Computed values

compound, space group, theory, result, measured
TaNb5Mo4Rh2, I4/mmm, GGA-PBEsol, bulk modulus 235 GPa, -
InYO2, "R-3m, no. 166", SevenNet-l3i5 (machine-learned potential), bulk modulus 84 GPa, -
FeSn4, "I4/mmm, no. 139", GGA-PBEsol, bulk modulus 77 GPa, -
Fr2NaGaF6, "Fm-3m, no. 225", PET-MAD-S 1.6 (machine-learned potential), volume 17.6 Å³ per atom, -
Pb4SnSe5, "C2/m, no. 12", HSE, calculated smallest direct gap 0.517 eV, -
Ni3Zn3Al, "R-3m, no. 166", PET-OMat-S (machine-learned potential), formation energy -0.28 eV per atom, -
AuSn, "P21/m, no. 11", r²SCAN, volume 22.2 Å³ per atom, AuSn (P63/mmc): volume 22.35 Å³/atom (diffraction)
Ca2CdNi2, "Immm, no. 71", PET-OMat-S (machine-learned potential), shear modulus (Hill average) 25.09 GPa; Young's modulus (Hill average) 65.42 GPa; Poisson's ratio (Hill average) 0.304; longitudinal speed of sound in a polycrystal 4.247 km/s; transverse speed of sound in a polycrystal 2.255 km/s; elastic Debye temperature 272.5 K, -